compound, symmetry, case, method, remark, result, experiment
CaCdBe6S8, P-42m, -, MACE-MPA-0 (machine-learned potential), -, incompressibility 71 GPa, -
TiV3O8, P2/m, -, DFT (PBEsol), -, net magnetic moment μ 0.2 Bohr magnetons per atom, -
MgZn5S6, Cm, 4 GPa, PBE0@PBE, -, calculated E_gap 4.3 eV, -
Fe5Ir7B3, Pmma, -, DFT (PBE), -, unit-cell parameter a 11.25 Å; unit-cell parameter b 2.810 Å; c lattice constant 11.70 Å, -
InGa3Al2P6, Pm, +1.5% uniaxial strain along [010], DFT (PBE), -, strain energy per atom 1.749 meV/atom; uniaxial tensile stress (negative in compression) 1.723 GPa, -
La2MnAlO6, P4/mmm, 5 GPa, DFT (PBEsol), -, maximum site-projected spin moment 2.793 Bohr magnetons, -
Sc2Nb2CN3, R-3m, ε_biax = -2% in the (0001) plane, DFT (PBEsol), -, out-of-plane strain normal to (0001) 1.348 %, -
ordered In0.6Al0.4P0.6As0.4, Imm2, -, PET-MAD-S 1.6 (machine-learned potential), -, heat of formation -0.5 eV per atom, -
CrFeO3, R32, +0.75% biaxial strain in the (11-20) plane, DFT (PBE), -, volume 10 Å^3/atom, -
ordered Zr0.4Hf0.6, R-3m, -, PET-OMat-S (machine-learned potential), -, volume 22 Å^3/atom, -
CuIn2, I4/mmm, -, DFT (PBEsol), -, mean density of states in a window of roughly ±0.2 eV centred on EF 0.386 states/eV per atom; mean Fermi velocity ⟨vF⟩ 11.78 10⁵ m/s, -
ordered W0.5Mo0.5O3, P21, -, optB88-vdW, doubtful, electron band mass 0.48 m₀, -
KTlAl2Cl8, Cmmm, -, vdW-DF-cx, -, volume 26 Å^3/atom, -
PtFeNi6, Fm-3m, "+1.5% biaxial strain in the (001) plane, other dimensions held", DFT (PBEsol), doubtful, strain energy per atom 7.424 meV/atom, -
NbWMo2Se8, P3m1, -1% biaxial strain in the (0001) plane, GFN1-xTB (tight binding), -, volume 19 Å^3/atom, -
CoPd2Si6, Immm, -, PET-OMat-S (machine-learned potential), -, lowest optical-branch frequency at the BZ center (negative for an imaginary mode) 84.70 cm-1, -
Hf2TiS6, C2/m, "+2% biaxial strain in the (001) plane, other dimensions held", LAK, -, directional harmonic mean hole mass ⟨1/mh*⟩⁻¹ 0.781 m₀, -
HfZr2TiSe8, R3m, at 2 GPa, DFT (PBEsol), -, volume 20 Å^3/atom, -
Ta2CrC2, R-3m, -, DFT (PBEsol), -, volume 12 Å^3/atom, -
Co3Pt3Al2, Fmmm, antiferromagnetic order between adjacent (001) planes, DFT (PBE), doubtful: it includes the strain energy of another functional's geometry, E − E(FM start) 31.65 meV per Co atom, -
hexagonal WC, P-6m2, -4.5% biaxial strain in the (0001) plane, DFT (PBE), -, volume 10 Å^3/atom, "unstrained WC (P-6m2): volume = 10.38 Å³/atom (300 K, diffraction)"
Sc2Ag5Al, R-3m, -3% [11-20] uniaxial strain, DFT (PBE), -, volume 18 Å^3/atom, -
HfSnS2Se2, -, "2D slab, εxx = +1.5%, other strain components zero, x ∥ shortest lattice vector", DFT (r2SCAN), doubtful, VBM depth below vacuum 6.4 eV, -
HfV3O8, Pmmm, -, DFT (PBEsol), -, volume 10 Å^3/atom, -